Calculated properties

| compound | space group | case | lab value | functional | result |
|---|---|---|---|---|---|
| MgHg₇S₄Se₄ | P3m1, #156 | - | - | HSE06 | theoretical min. direct gap 0.213 eV |
| C₄H₄N₈O₂ | P2₁/c, #14 | +2.4% axial strain along [001] at fixed cross-section | - | HISS | theoretical min. direct gap 4.136 eV; hole effective mass (harmonic mean over directions) 4.397 mₑ |
| Ag₂GeS₃ | Cc, #9 | +1.5% isotropic strain within the (001) plane | unstrained Ag2GeS3 (Cmc21): smallest direct gap 2.13 eV (powder, UV-vis diffuse reflectance) | LDA | theoretical min. direct gap 0.306 eV |
| C₄MnNS₅ | C2/c, #15 | under an applied pressure of 1 GPa | - | LDA | theoretical min. direct gap 1.231 eV |
| CdHg3Mg4S2Se6 | Cm | -2% uniaxial strain along [010] | - | r²SCAN-L | theoretical min. direct gap 0.536 eV |
| CsB₃S₅ | P1, #1 | - | - | r2SCAN | theoretical min. direct gap 2.877 eV |
| AgGaOS | P2₁/c, #14 | - | - | evGW0@r²SCAN | theoretical min. direct gap 2.177 eV; median of the optical transition energies 7.217 eV |
| LaLuAl2O6 | P-3m1 | at 10 GPa | - | r2SCAN | theoretical min. direct gap 4.642 eV |